Calculated properties

crystal  space group  case  method  computed smallest direct gap [eV]  experimental value
ordered Mg$_{0.5}$Zn$_{0.5}$O  R$\bar{3}$m  -1.5% biaxial strain in the (0001) plane  HSE06@PBE  5.266  Mg0.5Zn0.5O (alloy, P63mc): band gap = 4.5 eV (film)
tetragonal perovskite lead titanate  -  +1.5% uniaxial strain along [110]  RPBE  2.988  -